Calculated properties

compound  measured  theory  room-temperature resistivity [μΩ·cm]
fluorite-type PtGa2  resistivity 19.05 μΩ cm (single crystal, 293 K, four-probe)  PBEsol with spin–orbit coupling  12.0